Simulation summary

PET-OMat-S (machine-learned potential) predicts that NbRuCoNi (Pmmm, orthorhombic) has an average volume per atom of 13.2 Å3/atom.

optB86b-vdW gives HfVTi₂O₈ (Cmm2, orthorhombic) (ε_biax = -0.5% in the (100) plane) (remark: doubtful: the average over energy may be far from the value at the Fermi level itself, and can even change the other way) a density of electronic states g(E) within roughly 0.4 eV on either side of the Fermi level of 0.281 states/eV per atom.

Measurements on SiO2 (P41212) find a C33 of 42.4 GPa (Brillouin scattering), a C44 of 67.2 GPa (single crystal, Brillouin scattering), a Poisson's ratio of -0.16 (α-cristobalite, average over directions) and a Debye temperature of 475 K (cristobalite, low-temperature limit). Measurements on SiO2 (amorphous, fused quartz) find a transverse speed of sound of 3765 m/s, or 3.765 km/s (293 K). Measurements on SiO2 (quartz, P3121) find a longitudinal speed of sound of 5970 m/s (mean over crystal orientations). DFT-PBE predicts that alpha-cristobalite SiO2 (P41212) has an elastic constant C33 of 44.47 GPa, an elastic constant C44 of 72.41 GPa, a Poisson's ratio (Hill) of -0.222, a longitudinal sound speed in the polycrystalline material of 5.680 km s⁻¹, a S-wave velocity of the polycrystalline material of 4.365 km s⁻¹ and a Debye temperature from elastic constants of 559.0 K.

SevenNet-l3i5 (machine-learned potential) gives MgZnO₂ (P4̄m2, tetragonal) (ε_biax = -2% in the (001) plane) a strain energy Es of 3.169 meV/atom and a mean in-plane stress (negative in compression) of -2.118 GPa.

MACE-MPA-0 (machine-learned potential) predicts that NaLiFe₂P₂ (P4mm, tetragonal) has an incompressibility of 50 GPa.

Measurements on CdFe2O4 (Fd-3m) find a formation enthalpy of -1069.8 kJ/mol. DFT-PBEsol gives CdFe₂O₄ (I4₁/amd, tetragonal) a formation energy of -1.18 eV/atom.

DFT (LDA) predicts that ScGaN₂ (P3m1, trigonal) (ε_biax = +4.5% in the (112̄0) plane) has a calculated direct gap Eg,dir of 1.873 eV.

DFT (r2SCAN) predicts that In4PAs3 (Amm2) (remark: doubtful: it includes the strain energy of another functional's geometry) has a relative energy vs. Pmm2 ordering of 1.590 meV/atom.

GLLB-SC predicts that Pb₆SeTe₅ (C2/m, monoclinic) (+2.4% equibiaxial strain in (100), other strain components zero) has an average electron effective mass of 0.17 m_0.

When MgZn2O3 (alloy, P63mc) is measured, the band gap is 3.99 eV (film, optical transmission). DFT-PBEsol gives MgZn₂O₃ (P3m1, trigonal) (ε_biax = +1.5% in the (101̄0) plane) a calculated direct gap Eg,dir of 1.058 eV.

DFT-PBE gives Be₃SbBi (Pmm2, orthorhombic) a density of electronic states g(E) within roughly 0.2 eV on either side of the Fermi level of 0.118 states/eV per atom.

PET-OMAD-S (machine-learned potential) predicts that ScAl₂B₅N₈ (Cm, monoclinic) has a formation energy of -1.00 eV/atom.

As measured, HfSe2 (P-3m1) has a smallest direct gap of 2.02 eV (1T, reflectivity). hybrid DFT (HSE06) predicts that 1T-HfSe₂ (P3̄m1, trigonal) has a calculated direct gap Eg,dir of 2.188 eV.

DFT-PBE gives InAlO₃ (I4/mcm, tetragonal) an average volume per atom of 10.3 Å3/atom.

DFT-PBE predicts that a free-standing 2D crystal of HfZrVSe₆ has an electron work function of 5.56 eV.

vdW-DF gives TaSi4C2Ge3 (R3m) (remark: doubtful: it includes the strain energy of another functional's geometry) a formation energy of 0.33 eV/atom.